Simulation summary

Experiment gives C24H8 (Cmc21) a volume of 12.82 Å³/atom (156 K, diffraction). r²SCAN+rVV10 gives C24H8 in Cmc21, No. 36 a volume of 12.4 Å^3/atom. DFT-r2SCAN predicts that RbNa2AlH6 in R3, No. 146 has a volume of 14.1 Å^3/atom. Experimentally, C12H14BiBr5N2 (P21/c) has a volume of 14.25 Å³/atom (293 K, diffraction). r²SCAN+rVV10 gives C12H14BiBr5N2 in P21/c a volume of 13.8 Å^3/atom. DFT-r2SCAN predicts that LiThAsO in P4/nmm, No. 129 has a volume of 17.7 Å^3/atom. DFT-r2SCAN predicts that SrCa2MgRh in P4/mmm, No. 123 has a volume of 32.1 Å^3/atom. DFT-r2SCAN predicts that Y2MgCu4Ga3 in P-4m2, No. 115 has a volume of 17.4 Å^3/atom. r²SCAN+U gives AgCu2F6 in P21/c, No. 14 a volume of 12.6 Å^3/atom. DFT-r2SCAN gives Li3CrH7 in Cm a volume of 7.8 Å^3/atom. DFT-r2SCAN predicts that YCoGe3 in I4mm, No. 107 has a volume of 17.5 Å^3/atom. DFT-r2SCAN predicts that Ti6ZnSb2 in P-62m, No. 189 has a volume of 17.9 Å^3/atom. When Mn2GeSe4 (Pnma) is measured, the volume is 23.35 Å³/atom (diffraction). r²SCAN+rVV10 predicts that Mn2GeSe4 in I-42m, No. 121 has a volume of 25.6 Å^3/atom. DFT-r2SCAN predicts that Sr3PdAg in P21/c, No. 14 has a volume of 34.7 Å^3/atom. DFT-r2SCAN gives YScAsSe in R3m a volume of 22.7 Å^3/atom. DFT-r2SCAN gives ZrTaAl6 in P4/mmm, No. 123 a volume of 16.5 Å^3/atom. DFT-r2SCAN predicts that LaScZn17 in R3m, No. 160 has a volume of 15.6 Å^3/atom. r²SCAN+rVV10 predicts that Ba6IrBi2 in P21/c, No. 14 has a volume of 45.1 Å^3/atom. DFT-r2SCAN gives HfIr2Zn in Fm-3m a volume of 15.4 Å^3/atom. DFT-r2SCAN gives HfIrAl2 in Cmcm, No. 63 a volume of 16.8 Å^3/atom. DFT-r2SCAN gives LaPt2Si3 in I4/mmm, No. 139 a volume of 18.4 Å^3/atom. DFT-r2SCAN gives Ca7Mg in Fm-3m, No. 225 a volume of 40.2 Å^3/atom. DFT-r2SCAN predicts that MgIrGe in Pnma has a volume of 16.3 Å^3/atom. In the lab, KCu3O(SO4)2Cl (Pna21) shows a volume of 13.70 Å³/atom (diffraction). r²SCAN+U gives KCu3O(SO4)2Cl in Pnma a volume of 13.8 Å^3/atom. DFT-r2SCAN predicts that Ca2Rh4ZnGa3 in P-4m2, No. 115 has a volume of 18.0 Å^3/atom. r²SCAN+U gives Na2AlVF7 in Imma, No. 74 a volume of 12.2 Å^3/atom. DFT-r2SCAN predicts that Ni7SnP2 in I4/mmm, No. 139 has a volume of 12.0 Å^3/atom. DFT-r2SCAN gives Li4SiSe4 in Cmcm, No. 63 a volume of 21.3 Å^3/atom. DFT-r2SCAN predicts that HfZn2Ga in P4/mmm, No. 123 has a volume of 16.0 Å^3/atom. DFT-r2SCAN predicts that Sc7BiP5 in Cmcm, No. 63 has a volume of 20.5 Å^3/atom. DFT-r2SCAN predicts that YZrAs2 in P4/mmm, No. 123 has a volume of 22.2 Å^3/atom. DFT-r2SCAN predicts that YMnCoB2 in I-4m2 has a volume of 12.1 Å^3/atom. DFT-r2SCAN gives Al10Si2O19 in Pm, No. 6 a volume of 11.1 Å^3/atom. Measurements on V3As2 (P4/m) find a volume of 14.78 Å³/atom (diffraction). DFT-r2SCAN gives V3As2 in C2/m, No. 12 a volume of 15.2 Å^3/atom.